Relaxed structures from a DFT study of Mn on Al's site in AlF3 (R-3c)

They can include metastable forms and reference structures, such as a clean host or a free molecule. Learned potentials proposed many of the starting structures, and made any amorphous part.

A periodic cell (15 Al, 48 F and 1 Mn atoms, charge -1, net moment 5 μB), relaxed in DD-RSH-CAM:
64
Lattice="-4.884 -8.4593 0 -9.768 0 0 -4.884 -2.8198 -8.323" pbc="T T T"
F -14.387 -9.876 -7.272
F -16.01 -7.982 -7.272
F -11.107 -8.042 -7.331
F -13.557 -7.522 -7.274
F -7.016 -5.601 -7.33
F -11.177 -3.278 -7.333
F -8.676 -7.386 -7.222
F -11.823 -5.712 -7.22
F -8.8 -3.823 -7.22
F -9.237 -9.743 -7.138
F -13.583 -4.047 -7.139
F -6.478 -3.131 -7.14
Al -14.649 -8.459 -6.245
Al -9.748 -8.429 -6.217
Al -12.19 -4.26 -6.217
Al -7.359 -4.229 -6.217
F -15.747 -9.38 -5.212
F -10.862 -9.438 -5.238
F -13.302 -8.951 -5.214
F -14.896 -7.047 -5.214
F -10.131 -7.028 -5.199
F -8.379 -5.261 -5.198
F -5.928 -4.691 -5.239
F -10.786 -4.627 -5.198
F -12.505 -2.789 -5.24
F -8.415 -8.81 -5.07
F -13.187 -5.221 -5.068
F -7.694 -2.884 -5.07
Al -14.65 -5.64 -4.163
Al -9.766 -5.64 -4.163
Al -12.208 -1.41 -4.163
Al -7.324 -1.41 -4.163
F -11.837 -8.395 -3.255
F -6.345 -6.059 -3.257
F -11.117 -2.469 -3.255
F -7.026 -8.49 -3.085
F -8.746 -6.652 -3.127
F -13.603 -6.588 -3.086
F -11.153 -6.018 -3.128
F -9.4 -4.251 -3.126
F -4.635 -4.233 -3.111
F -6.23 -2.329 -3.111
F -3.784 -1.9 -3.114
F -8.669 -1.841 -3.087
Al -12.172 -7.05 -2.109
Al -7.341 -7.019 -2.108
Al -9.783 -2.85 -2.108
Al -4.882 -2.82 -2.08
F -13.054 -8.148 -1.186
F -5.948 -7.232 -1.187
F -10.295 -1.536 -1.188
F -10.732 -7.456 -1.105
F -7.708 -5.567 -1.106
F -10.855 -3.893 -1.104
F -5.974 -3.757 -1.051
F -3.522 -3.298 -1.054
F -5.145 -1.403 -1.054
F -8.355 -8.001 -0.993
F -12.516 -5.678 -0.996
F -8.424 -3.237 -0.995
Al -12.208 -4.23 -0.001
Al -7.324 -4.23 -0.001
Mn -9.766 0 -0.001
Al -4.882 0 -0.001

A periodic cell (15 Al, 48 F and 1 Mn atoms, charge -2, net moment 2 μB), relaxed in DD-RSH-CAM with forces of up to 0.14 eV/Å left:
64
Lattice="-4.884 -8.4593 0 -9.768 0 0 -4.884 -2.8198 -8.323" pbc="T T T"
F -14.386 -9.88 -7.263
F -11.108 -8.063 -7.341
F -16.014 -7.98 -7.261
F -13.555 -7.515 -7.265
F -7.015 -5.591 -7.338
F -11.191 -3.277 -7.343
F -8.685 -7.353 -7.227
F -11.767 -5.737 -7.213
F -8.841 -3.851 -7.215
F -9.133 -9.719 -7.111
F -13.606 -4.206 -7.098
F -6.591 -3.03 -7.108
Al -14.649 -8.459 -6.247
Al -9.737 -8.452 -6.234
Al -12.207 -4.272 -6.227
Al -7.351 -4.207 -6.23
F -10.859 -9.46 -5.25
F -5.906 -4.676 -5.259
F -12.518 -2.784 -5.254
F -15.748 -9.374 -5.214
F -13.302 -8.957 -5.223
F -14.887 -7.045 -5.221
F -10.13 -7.034 -5.209
F -8.372 -5.261 -5.2
F -10.782 -4.622 -5.204
F -8.418 -8.781 -5.025
F -13.144 -5.238 -4.999
F -7.721 -2.908 -5.01
Al -14.65 -5.64 -4.163
Al -9.766 -5.64 -4.163
Al -12.208 -1.41 -4.163
Al -7.324 -1.41 -4.163
F -11.81 -8.371 -3.315
F -6.388 -6.041 -3.326
F -11.114 -2.499 -3.301
F -7.014 -8.495 -3.072
F -8.75 -6.656 -3.12
F -13.625 -6.602 -3.066
F -11.159 -6.018 -3.125
F -9.402 -4.245 -3.116
F -4.645 -4.234 -3.105
F -6.23 -2.323 -3.103
F -3.783 -1.906 -3.112
F -8.672 -1.82 -3.075
Al -12.181 -7.072 -2.096
Al -7.324 -7.008 -2.099
Al -9.795 -2.827 -2.091
Al -4.883 -2.82 -2.078
F -12.942 -8.248 -1.218
F -5.925 -7.074 -1.228
F -10.398 -1.559 -1.214
F -10.691 -7.428 -1.11
F -7.764 -5.542 -1.112
F -10.847 -3.926 -1.099
F -5.977 -3.764 -1.061
F -3.517 -3.3 -1.065
F -5.146 -1.399 -1.063
F -8.341 -8.002 -0.983
F -12.516 -5.687 -0.988
F -8.423 -3.217 -0.985
Al -12.208 -4.229 -0.001
Al -7.324 -4.23 -0.001
Mn -9.766 0 -0.001
Al -4.882 0 -0.001

A periodic cell (15 Al, 48 F and 1 Mn atoms, charge -2, net moment 6 μB), relaxed in DD-RSH-CAM with forces of up to 0.12 eV/Å left:
64
Lattice="-4.884 -8.4593 0 -9.768 0 0 -4.884 -2.8198 -8.323" pbc="T T T"
F -14.391 -9.878 -7.271
F -11.104 -8.053 -7.339
F -16.011 -7.977 -7.27
F -13.555 -7.524 -7.275
F -7.01 -5.591 -7.34
F -11.189 -3.277 -7.343
F -8.677 -7.38 -7.219
F -11.819 -5.715 -7.214
F -8.807 -3.826 -7.214
F -9.213 -9.737 -7.136
F -13.591 -4.073 -7.137
F -6.499 -3.114 -7.141
Al -14.65 -8.459 -6.246
Al -9.747 -8.427 -6.218
Al -12.189 -4.262 -6.218
Al -7.361 -4.23 -6.218
F -5.918 -4.684 -5.251
F -12.515 -2.784 -5.253
F -15.752 -9.375 -5.212
F -10.859 -9.449 -5.246
F -13.301 -8.957 -5.218
F -14.889 -7.043 -5.216
F -10.15 -7.026 -5.202
F -8.37 -5.28 -5.199
F -10.773 -4.611 -5.202
F -8.422 -8.802 -5.059
F -13.175 -5.217 -5.055
F -7.694 -2.896 -5.059
Al -14.65 -5.64 -4.163
Al -9.766 -5.64 -4.163
Al -12.208 -1.41 -4.163
Al -7.324 -1.41 -4.163
F -11.837 -8.383 -3.266
F -6.356 -6.063 -3.27
F -11.11 -2.477 -3.266
F -7.016 -8.496 -3.073
F -8.758 -6.668 -3.123
F -13.614 -6.595 -3.075
F -11.162 -5.999 -3.127
F -9.381 -4.253 -3.123
F -4.642 -4.236 -3.109
F -6.231 -2.323 -3.107
F -3.78 -1.904 -3.114
F -8.673 -1.83 -3.079
Al -12.17 -7.049 -2.108
Al -7.342 -7.018 -2.107
Al -9.784 -2.852 -2.108
Al -4.882 -2.82 -2.079
F -13.033 -8.166 -1.185
F -5.94 -7.206 -1.189
F -10.318 -1.542 -1.19
F -10.725 -7.453 -1.112
F -7.713 -5.564 -1.111
F -10.855 -3.899 -1.106
F -3.521 -3.303 -1.056
F -5.14 -1.401 -1.054
F -8.343 -8.002 -0.983
F -12.521 -5.688 -0.985
F -5.977 -3.755 -1.05
F -8.428 -3.226 -0.986
Al -12.208 -4.23 -0.001
Al -7.324 -4.23 -0.001
Mn -9.766 0 -0.001
Al -4.882 0 -0.001

A periodic cell (15 Al, 48 F and 1 Mn atoms, charge +4, net moment 4 μB), relaxed in DD-RSH-CAM with forces of up to 0.13 eV/Å left:
64
Lattice="-4.884 -8.4593 0 -9.768 0 0 -4.884 -2.8198 -8.323" pbc="T T T"
Al -17.066 -7.057 -8.313
Al -12.034 -7.219 -8.166
Al -9.512 -2.95 -8.185
F -11.117 -3.146 -7.533
F -13.556 -3.897 -7.369
F -6.245 -3.289 -7.368
F -14.304 -9.911 -7.29
F -15.944 -8.021 -7.332
F -8.669 -7.596 -7.33
F -13.511 -7.481 -7.28
F -9.38 -9.995 -7.226
F -11.055 -8.21 -7.245
F -11.873 -5.668 -7.21
F -7.019 -5.674 -7.234
F -8.699 -3.936 -7.099
Al -11.985 -4.094 -6.423
Al -14.631 -8.475 -6.235
Al -9.71 -8.449 -6.17
Al -7.291 -4.318 -6.139
F -10.064 -6.99 -5.264
F -5.819 -4.66 -5.262
F -10.735 -4.569 -5.301
F -12.523 -2.853 -5.349
F -15.732 -9.4 -5.205
F -13.27 -8.929 -5.192
F -8.349 -8.841 -5.209
F -14.899 -6.985 -5.226
F -7.522 -2.85 -5.198
F -10.772 -9.403 -5.123
F -13.098 -5.311 -5.09
F -8.289 -5.254 -5.031
Al -7.376 -9.848 -4.216
Al -9.785 -5.647 -4.174
Al -7.295 -1.422 -4.163
Al -5.191 -5.695 -4.046
F -11.334 -6.031 -3.313
F -11.271 -2.443 -3.256
F -3.851 -1.917 -3.215
F -7.074 -8.479 -3.072
F -11.97 -8.417 -3.08
F -13.877 -6.651 -3.07
F -6.562 -6.051 -3.145
F -9.519 -4.273 -3.07
F -4.68 -4.303 -3.12
F -8.709 -1.93 -3.115
F -8.924 -6.699 -2.991
F -6.285 -2.342 -3.035
Al -12.411 -6.949 -2.284
Al -9.966 -2.792 -2.289
Al -7.458 -7.075 -2.073
Al -4.868 -2.818 -2.091
F -10.592 -7.235 -1.204
F -10.085 -1.344 -1.156
F -12.381 -5.689 -1.093
F -3.511 -3.336 -1.069
F -13.204 -8 -1.011
F -5.868 -7.421 -1.031
F -7.635 -5.634 -1.002
F -10.773 -3.676 -1.018
F -6.029 -3.723 -0.99
F -5.055 -1.35 -1.044
F -8.26 -8.072 -0.907
F -8.385 -3.11 -0.94
Mn -14.631 -8.461 -0.024

A periodic cell (15 Al, 48 F and 1 Mn atoms, charge +2, net moment 4 μB), relaxed in DD-RSH-CAM with forces of up to 0.23 eV/Å left:
64
Lattice="-4.884 -8.4593 0 -9.768 0 0 -4.884 -2.8198 -8.323" pbc="T T T"
Al -12.213 -7.037 -8.317
Al -14.603 -11.057 -8.153
F -11.844 -5.563 -7.356
F -9.438 -9.891 -7.296
F -15.954 -7.995 -7.343
F -11.076 -7.973 -7.331
F -8.646 -7.538 -7.254
F -7.047 -5.614 -7.303
F -13.588 -3.793 -7.305
F -8.711 -3.765 -7.323
F -6.255 -3.231 -7.294
F -14.198 -9.756 -7.192
F -13.518 -7.426 -7.191
F -11.1 -3.196 -7.237
Al -14.643 -8.39 -6.195
Al -9.775 -8.409 -6.21
Al -7.356 -4.26 -6.21
Al -12.166 -4.246 -6.204
F -10.885 -9.397 -5.252
F -13.285 -5.266 -5.293
F -15.764 -9.404 -5.246
F -8.452 -8.943 -5.165
F -15.071 -7.043 -5.206
F -10.084 -7.028 -5.197
F -8.407 -5.209 -5.207
F -10.825 -4.668 -5.187
F -5.957 -4.669 -5.201
F -12.535 -2.849 -5.184
F -7.641 -2.806 -5.239
F -13.322 -8.845 -5.086
Al -17.089 -9.868 -4.164
Al -12.21 -9.868 -4.169
Al -14.644 -5.71 -4.211
Al -9.765 -5.64 -4.16
F -13.562 -6.699 -3.172
F -4.432 -4.358 -3.208
F -6.169 -2.424 -3.205
F -11.094 -2.345 -3.15
F -7.045 -8.46 -3.097
F -8.71 -6.611 -3.129
F -11.126 -6.084 -3.12
F -6.226 -6.088 -3.089
F -9.445 -4.252 -3.127
F -8.634 -1.89 -3.071
F -3.797 -1.889 -3.052
F -11.838 -8.511 -3.045
Al -4.833 -3.044 -2.254
Al -12.18 -7.032 -2.121
Al -7.368 -7.031 -2.111
Al -9.758 -2.868 -2.119
F -12.523 -5.655 -1.061
F -5.981 -3.75 -1.129
F -10.9 -3.739 -1.09
F -13.278 -8.046 -1.03
F -8.448 -8.027 -1.032
F -10.833 -7.511 -0.985
F -5.944 -7.485 -1.014
F -7.623 -5.659 -1.015
F -8.443 -3.282 -1.007
F -3.611 -3.272 -1.015
F -10.098 -1.388 -1.032
F -5.491 -1.402 -1.044
Al -12.207 -4.233 -0.005
Mn -9.766 -0.006 0

A periodic cell (15 Al, 48 F and 1 Mn atoms, charge -2, net moment 4 μB), relaxed in DD-RSH-CAM:
64
Lattice="-4.884 -8.4593 0 -9.768 0 0 -4.884 -2.8198 -8.323" pbc="T T T"
F -14.37 -9.876 -7.272
F -11.116 -8.052 -7.326
F -16.02 -7.997 -7.271
F -13.568 -7.506 -7.277
F -7.004 -5.604 -7.326
F -11.18 -3.268 -7.329
F -8.686 -7.378 -7.229
F -11.813 -5.709 -7.225
F -8.802 -3.835 -7.227
F -9.232 -9.738 -7.145
F -13.582 -4.052 -7.144
F -6.484 -3.131 -7.146
Al -14.649 -8.459 -6.245
Al -9.748 -8.427 -6.217
Al -12.188 -4.262 -6.217
Al -7.362 -4.23 -6.217
F -15.738 -9.393 -5.209
F -10.85 -9.449 -5.235
F -13.291 -8.934 -5.215
F -14.914 -7.045 -5.215
F -10.138 -7.029 -5.2
F -8.374 -5.268 -5.198
F -5.924 -4.677 -5.238
F -10.782 -4.62 -5.198
F -12.518 -2.792 -5.24
F -8.405 -8.805 -5.08
F -13.187 -5.229 -5.075
F -7.703 -2.879 -5.079
Al -14.65 -5.64 -4.163
Al -9.766 -5.64 -4.163
Al -12.208 -1.41 -4.163
Al -7.324 -1.41 -4.163
F -6.345 -6.05 -3.25
F -11.829 -8.4 -3.246
F -11.127 -2.475 -3.245
F -7.014 -8.487 -3.085
F -8.75 -6.659 -3.127
F -13.608 -6.602 -3.087
F -11.157 -6.011 -3.128
F -9.393 -4.251 -3.126
F -4.618 -4.235 -3.11
F -6.24 -2.345 -3.11
F -3.793 -1.886 -3.116
F -8.681 -1.831 -3.09
Al -12.17 -7.049 -2.108
Al -7.343 -7.017 -2.108
Al -9.784 -2.852 -2.108
Al -4.882 -2.82 -2.08
F -13.048 -8.148 -1.179
F -5.949 -7.227 -1.181
F -10.299 -1.541 -1.181
F -10.73 -7.445 -1.098
F -7.718 -5.57 -1.101
F -10.846 -3.901 -1.096
F -3.512 -3.282 -1.054
F -5.162 -1.403 -1.054
F -8.352 -8.012 -0.996
F -12.527 -5.676 -1
F -5.963 -3.773 -1.049
F -8.415 -3.227 -0.999
Al -12.208 -4.23 -0.001
Al -7.324 -4.23 -0.001
Mn -9.766 0 -0.001
Al -4.882 0 -0.001

A periodic cell (16 Al and 48 F atoms), relaxed in DD-RSH-CAM with forces of up to 0.16 eV/Å left:
64
Lattice="-4.884 -8.4593 0 -9.768 0 0 -4.884 -2.8198 -8.323" pbc="T T T"
F -14.373 -9.874 -7.311
F -9.487 -9.875 -7.294
F -16.001 -7.994 -7.293
F -11.12 -8.002 -7.299
F -13.558 -7.518 -7.269
F -8.677 -7.53 -7.28
F -11.916 -5.645 -7.305
F -7.052 -5.647 -7.303
F -13.556 -3.775 -7.303
F -8.673 -3.762 -7.294
F -11.116 -3.286 -7.268
F -6.231 -3.3 -7.275
Al -14.651 -8.477 -6.254
Al -9.768 -8.477 -6.252
Al -12.21 -4.242 -6.252
Al -7.326 -4.245 -6.252
F -15.744 -9.437 -5.235
F -10.863 -9.419 -5.222
F -13.302 -8.956 -5.209
F -8.42 -8.947 -5.203
F -14.935 -7.08 -5.19
F -10.051 -7.068 -5.207
F -13.305 -5.2 -5.235
F -8.421 -5.191 -5.226
F -10.865 -4.716 -5.2
F -5.978 -4.728 -5.209
F -12.507 -2.843 -5.199
F -7.597 -2.841 -5.2
Al -14.651 -5.655 -4.171
Al -9.77 -5.653 -4.169
Al -12.209 -1.426 -4.172
Al -7.328 -1.425 -4.167
F -11.936 -8.465 -3.141
F -7.035 -8.467 -3.142
F -13.559 -6.581 -3.129
F -8.673 -6.593 -3.141
F -11.116 -6.12 -3.112
F -6.228 -6.108 -3.104
F -9.484 -4.242 -3.133
F -4.6 -4.229 -3.149
F -11.12 -2.362 -3.134
F -6.233 -2.353 -3.13
F -8.678 -1.887 -3.116
F -3.79 -1.876 -3.107
Al -12.211 -7.065 -2.086
Al -7.327 -7.065 -2.089
Al -9.769 -2.833 -2.089
Al -4.886 -2.835 -2.088
F -13.308 -8.008 -1.066
F -8.419 -8.019 -1.069
F -10.86 -3.779 -1.06
F -5.978 -3.782 -1.067
F -10.862 -7.545 -1.044
F -5.984 -7.535 -1.035
F -12.489 -5.661 -1.037
F -7.616 -5.666 -1.033
F -8.419 -3.303 -1.04
F -3.535 -3.314 -1.045
F -10.053 -1.423 -1.04
F -5.17 -1.441 -1.024
Al -12.209 -4.245 -0.009
Al -7.326 -4.242 -0.012
Al -9.766 -0.009 -0.004
Al -4.884 -0.013 -0.008

A periodic cell (15 Al, 48 F and 1 Mn atoms, charge +4, net moment 4 μB), relaxed in HSE06 with forces of up to 0.15 eV/Å left:
64
Lattice="-4.884 -8.4593 0 -9.768 0 0 -4.884 -2.8198 -8.323" pbc="T T T"
Al -12.296 -7.175 -8.309
Mn -14.643 -2.839 -8.294
Al -7.479 -7.036 -8.171
F -11.784 -5.704 -7.41
F -11.262 -3.194 -7.394
F -14.024 -10.165 -7.317
F -9.272 -9.923 -7.333
F -11.189 -8.172 -7.335
F -7.035 -5.533 -7.289
F -13.693 -3.975 -7.31
F -6.315 -3.127 -7.255
F -16.046 -7.98 -7.226
F -13.692 -7.46 -7.236
F -8.858 -7.398 -7.222
F -8.813 -3.658 -7.16
Al -12.121 -4.28 -6.273
Al -9.83 -8.433 -6.173
Al -7.29 -4.218 -6.089
Al -14.709 -8.268 -6.041
F -10.789 -9.577 -5.266
F -15.657 -9.521 -5.295
F -13.133 -5.389 -5.299
F -10.697 -4.584 -5.285
F -13.245 -8.77 -5.189
F -8.361 -8.837 -5.241
F -10.266 -7.065 -5.16
F -8.309 -5.336 -5.196
F -5.826 -4.541 -5.157
F -12.58 -2.862 -5.246
F -7.742 -2.815 -5.124
F -15.163 -6.951 -4.99
Al -17.063 -9.872 -4.227
Al -12.153 -9.808 -4.169
Al -9.768 -5.659 -4.194
Al -14.475 -5.531 -4.178
F -11.747 -8.382 -3.152
F -6.844 -8.375 -3.19
F -9.305 -4.259 -3.15
F -4.246 -4.146 -3.23
F -6.235 -2.453 -3.166
F -11.082 -2.443 -3.191
F -8.74 -6.714 -3.148
F -11.185 -5.881 -3.116
F -3.762 -1.698 -3.098
F -8.656 -1.615 -3.071
F -13.652 -6.62 -3.033
F -6.297 -5.623 -2.816
Al -9.599 -2.799 -2.286
Al -4.789 -2.813 -2.216
Al -12.16 -6.977 -2.129
Al -7.467 -7.174 -2.038
F -5.938 -4.287 -1.367
F -8.409 -8.361 -1.135
F -13.255 -8.189 -1.064
F -10.771 -7.404 -1.075
F -8.324 -3.274 -1.104
F -5.918 -7.47 -1.042
F -12.471 -5.599 -0.976
F -3.527 -3.24 -1.011
F -10.268 -1.573 -1.023
F -5.382 -1.64 -1.011
F -7.886 -5.838 -0.92
F -10.748 -3.593 -0.922
Al -5.013 -0.156 -0.174

A periodic cell (15 Al, 48 F and 1 Mn atoms, charge +2, net moment 4 μB), relaxed in HSE06 with forces of up to 0.14 eV/Å left:
64
Lattice="-4.884 -8.4593 0 -9.768 0 0 -4.884 -2.8198 -8.323" pbc="T T T"
Al -12.251 -7.007 -8.278
Mn -4.887 -2.825 -8.318
Al -14.594 -11.193 -8.174
F -9.287 -9.891 -7.299
F -14.185 -9.804 -7.255
F -16.044 -8.101 -7.313
F -11.134 -8.062 -7.35
F -8.725 -7.416 -7.29
F -11.803 -5.594 -7.259
F -6.908 -5.62 -7.318
F -13.676 -3.91 -7.281
F -8.757 -3.922 -7.301
F -6.326 -3.111 -7.287
F -13.624 -7.367 -7.233
F -11.173 -3.146 -7.232
Al -14.661 -8.42 -6.213
Al -9.773 -8.402 -6.223
Al -7.341 -4.292 -6.206
Al -12.173 -4.227 -6.164
F -10.81 -9.512 -5.281
F -15.681 -9.511 -5.225
F -13.25 -8.797 -5.173
F -8.364 -8.8 -5.191
F -15.122 -7.046 -5.2
F -10.214 -7.027 -5.2
F -13.224 -5.309 -5.209
F -8.336 -5.345 -5.198
F -10.761 -4.554 -5.153
F -5.889 -4.578 -5.212
F -12.651 -2.813 -5.184
F -7.754 -2.841 -5.24
Al -17.074 -9.838 -4.171
Al -14.66 -5.685 -4.187
Al -7.33 -1.424 -4.205
Al -9.761 -5.65 -4.149
F -6.24 -2.495 -3.217
F -11.789 -8.489 -3.137
F -6.903 -8.446 -3.09
F -13.65 -6.754 -3.13
F -8.776 -6.727 -3.105
F -11.177 -5.997 -3.097
F -6.305 -5.981 -3.105
F -9.311 -4.262 -3.114
F -4.414 -4.312 -3.141
F -11.172 -2.45 -3.14
F -8.713 -1.789 -3.102
F -3.852 -1.711 -3.091
Al -4.808 -2.9 -2.245
Al -12.207 -7.063 -2.148
Al -7.359 -7.028 -2.101
Al -9.756 -2.863 -2.126
F -10.773 -7.603 -1.076
F -10.813 -3.863 -1.085
F -3.5 -3.178 -1.063
F -5.522 -1.431 -1.05
F -13.218 -8.196 -1.045
F -8.349 -8.112 -1
F -5.858 -7.353 -1.018
F -12.577 -5.716 -1.027
F -7.674 -5.595 -1.047
F -5.911 -3.63 -1.015
F -8.388 -3.144 -0.997
F -10.248 -1.382 -1.035
Al -12.198 -4.241 -0.016

A periodic cell (15 Al, 48 F and 1 Mn atoms, net moment 4 μB), relaxed in HSE06 with forces of up to 0.12 eV/Å left:
64
Lattice="-4.884 -8.4593 0 -9.768 0 0 -4.884 -2.8198 -8.323" pbc="T T T"
F -14.26 -9.874 -7.279
F -16.08 -8.092 -7.274
F -11.169 -8.097 -7.295
F -13.626 -7.413 -7.28
F -11.799 -5.643 -7.27
F -6.891 -5.606 -7.317
F -13.659 -3.966 -7.26
F -8.771 -3.885 -7.27
F -11.215 -3.176 -7.305
F -9.201 -9.746 -7.183
F -8.737 -7.31 -7.239
F -6.377 -3.1 -7.241
Al -14.655 -8.457 -6.243
Al -9.747 -8.41 -6.211
Al -12.192 -4.23 -6.225
Al -7.345 -4.244 -6.23
F -15.683 -9.5 -5.208
F -10.791 -9.501 -5.206
F -13.236 -8.823 -5.204
F -15.045 -7.041 -5.206
F -10.226 -7.022 -5.192
F -13.204 -5.28 -5.173
F -8.338 -5.324 -5.208
F -10.764 -4.552 -5.199
F -5.896 -4.581 -5.217
F -12.643 -2.792 -5.246
F -7.744 -2.839 -5.178
F -8.345 -8.727 -5.108
Al -12.211 -9.867 -4.163
Al -7.327 -9.867 -4.163
Al -9.769 -5.638 -4.163
Al -4.885 -5.638 -4.163
F -6.334 -5.995 -3.153
F -11.193 -2.548 -3.217
F -6.895 -8.483 -3.08
F -11.793 -8.436 -3.147
F -13.642 -6.693 -3.109
F -8.774 -6.724 -3.126
F -11.2 -5.952 -3.117
F -9.312 -4.254 -3.133
F -4.494 -4.234 -3.12
F -6.301 -2.452 -3.122
F -8.748 -1.774 -3.119
F -3.855 -1.775 -3.117
Al -12.193 -7.032 -2.095
Al -7.346 -7.045 -2.1
Al -9.791 -2.865 -2.114
Al -4.883 -2.818 -2.082
F -13.161 -8.175 -1.085
F -10.767 -7.391 -1.056
F -5.879 -7.309 -1.066
F -7.739 -5.633 -1.056
F -10.801 -3.966 -1.087
F -3.458 -3.183 -1.051
F -10.337 -1.529 -1.142
F -8.324 -8.1 -1.02
F -12.647 -5.67 -1.009
F -5.912 -3.862 -1.046
F -8.369 -3.178 -1.031
F -5.278 -1.401 -1.046
Al -9.769 -8.457 -0.001
Mn -4.885 -8.457 -0.002
Al -7.327 -4.228 -0.001
Al -2.443 -4.228 -0.001

A periodic cell (15 Al, 48 F and 1 Mn atoms, net moment 4 μB), relaxed in DD-RSH-CAM with forces of up to 0.11 eV/Å left:
64
Lattice="-4.884 -8.4593 0 -9.768 0 0 -4.884 -2.8198 -8.323" pbc="T T T"
F -14.39 -9.878 -7.277
F -9.396 -9.838 -7.256
F -16.006 -7.98 -7.28
F -11.114 -8.016 -7.309
F -13.56 -7.526 -7.281
F -8.683 -7.496 -7.259
F -11.909 -5.659 -7.262
F -7.062 -5.623 -7.3
F -11.183 -3.273 -7.33
F -13.602 -3.869 -7.23
F -8.781 -3.804 -7.225
F -6.423 -3.205 -7.176
Al -14.652 -8.462 -6.243
Al -9.775 -8.443 -6.224
Al -12.189 -4.241 -6.229
Al -7.379 -4.242 -6.205
F -10.862 -9.45 -5.25
F -15.749 -9.391 -5.206
F -13.301 -8.947 -5.209
F -8.426 -8.899 -5.164
F -14.912 -7.05 -5.206
F -10.096 -7.049 -5.194
F -8.398 -5.251 -5.189
F -13.259 -5.178 -5.166
F -10.81 -4.662 -5.214
F -5.97 -4.707 -5.209
F -12.492 -2.811 -5.221
F -7.683 -2.869 -5.103
Al -9.769 -5.641 -4.163
Al -4.885 -5.642 -4.163
Al -7.327 -1.412 -4.163
Al -2.443 -1.412 -4.163
F -11.855 -8.413 -3.222
F -6.28 -6.104 -3.159
F -11.113 -2.384 -3.161
F -7.047 -8.472 -3.104
F -13.568 -6.576 -3.116
F -8.728 -6.621 -3.111
F -11.14 -6.032 -3.136
F -9.442 -4.233 -3.132
F -4.627 -4.233 -3.119
F -6.237 -2.336 -3.116
F -3.789 -1.892 -3.12
F -8.676 -1.833 -3.075
Al -12.159 -7.041 -2.12
Al -7.349 -7.042 -2.096
Al -9.764 -2.839 -2.101
Al -4.886 -2.821 -2.082
F -13.115 -8.078 -1.149
F -10.757 -7.479 -1.1
F -5.936 -7.413 -1.096
F -7.628 -5.623 -1.064
F -10.855 -3.787 -1.067
F -10.142 -1.445 -1.07
F -8.355 -8.01 -0.996
F -12.476 -5.66 -1.025
F -5.979 -3.756 -1.044
F -8.424 -3.267 -1.016
F -3.532 -3.303 -1.045
F -5.148 -1.405 -1.049
Al -7.327 -4.232 -0.001
Al -2.443 -4.232 -0.001
Al -4.885 -0.002 -0.001
Mn -0.001 -0.002 -0.002
